Computed values

## B2 CoAl (Pm-3m)
GGA-PBE results
remark: doubtful
mean Fermi velocity: 2.923 10⁵ m/s

## fluorite CaF2, (001) in-plane biaxial strain of -1%
GGA-PBE results
hole mass (harmonic mean over directions): 1.997 m_e
energy relative to the unstrained cell: 1.568 meV/atom
mean in-plane stress, positive in tension: -1.789 GPa

## Ti (P6/mmm), external pressure of 6 GPa
PET-OMAD-S (machine-learned potential) results
shear modulus (Hill average): 57.76 GPa
Young's modulus (Hill average): 151.2 GPa
elastic constant C11: 227.1 GPa
elastic constant C12: 99.45 GPa
elastic constant C13: 72.97 GPa
elastic constant C33: 238.9 GPa
expt.: Ti (P6/mmm) at ambient pressure: shear modulus 60 GPa (polycrystal, resonant ultrasound), Young's modulus 152 GPa (polycrystal, resonant ultrasound), C11 178.9 GPa (300 K, measured polycrystal stiffness), C12 90.2 GPa (300 K, measured polycrystal stiffness), C13 60.8 GPa (300 K, measured polycrystal stiffness), C33 228.4 GPa (300 K, measured polycrystal stiffness)

## InAlP2 (P3m1)
GGA-PBEsol results
density: 3.709 g/cm³
mean distance to the nearest neighbour: 2.412 Å
lattice constant a: 3.999 Å
lattice constant c: 6.585 Å
mean distance from the P site to its 4 nearest neighbours: 2.458 Å